Computed values

Cu$_2$WS$_4$ (P-42m, no. 111) by PBE+D3(BJ) (remark: without LO-TO splitting) => highest-frequency Γ mode without LO–TO splitting 450 cm^-1
In$_2$Ga$_2$AlAs$_5$ (R3m, no. 160), R3m chemical order, 29% hetero-pairs by revPBE+D3(BJ) (remark: doubtful: the gap is so narrow that the bands may be crossed or inverted) => theoretical band gap 0.14 eV
stishovite (SiO$_2$) (P4$_2$/mnm, no. 136), under uniaxial strain of -1.2% in the [110] direction by GW (G₀W₀@PBE) => theoretical minimum direct band gap 7.886 eV; vs experimental value: unstrained SiO2 (P42/mnm): optical gap = 8.75 eV (single crystal, 290 K, optical absorption threshold)
Pb$_2$BiTaO$_6$ (P4/mmm, no. 123) by r2SCAN => electronic DOS in a window of about ±0.2 eV centered on the Fermi energy 0.182 states/eV per atom
BAlAsSb (R3m, no. 160) by GW (G₀W₀@PBE) => theoretical minimum direct band gap 1.834 eV
Ta$_4$Cr$_3$Mn$_5$ (P-6m2, no. 187) by PBE => lattice parameter a 4.837 angstrom, c-axis length 7.979 angstrom
Cd$_3$Se$_2$Te (P3m1, no. 156), strained +3.6% in shear between [1-100] and [11-20] by PET-MAD-S 1.6 (machine-learned potential) => strain energy 1.967 meV atom⁻¹, shear stress τ 0.584 GPa
BaPbSn$_2$O$_6$ (P4/mmm, no. 123) by PW91 (remark: doubtful: it includes the strain energy of another functional's geometry) => heat of formation -1.72 eV atom⁻¹
Sc$_3$AlN$_4$ (Cmmm, no. 65) by PBE => frequency of the lowest Γ-point optical mode (negative values denote imaginary frequencies) 165.3 cm^-1
TiCo$_6$Ge$_6$ (P6/mmm, no. 191) by PBE => volume 13.1 Å^3/atom
WSbS$_3$ (P3m1, no. 156) by rev-vdW-DF2 => volume 22.3 Å^3/atom
tetragonal O6 Pb2 Ru1 Ti1 (I4/m, no. 87), on the lattice of Pb2RuSnO6 by PBEsol => net spin moment 0.20 μB/atom
MgZn$_3$O$_4$ (Pm, no. 6), pressurized to 6 GPa by PBE => volume 11.8 Å^3/atom
Hg$_2$SSe (P-4m2, no. 115), fixed Cd$_2$SSe cell by AM05 => theoretical band gap 0.00 eV
tetragonal Hf1 Nb1 O6 Sr2 (P4/mmm, no. 123), on the lattice of Ba2HfNbO6 by SevenNet-0 (machine-learned potential) => compression modulus 134 GPa
MgZnSe$_2$ (R3m, no. 160) by SevenNet-l3i5 (machine-learned potential) => Hill-averaged shear modulus G$_H$ 16.58 GPa, E$_{VRH}$ 44.54 GPa, C$_{11}$ 73.78 GPa, C$_{12}$ 35.11 GPa, C$_{13}$ 31.62 GPa, C$_{33}$ 81.90 GPa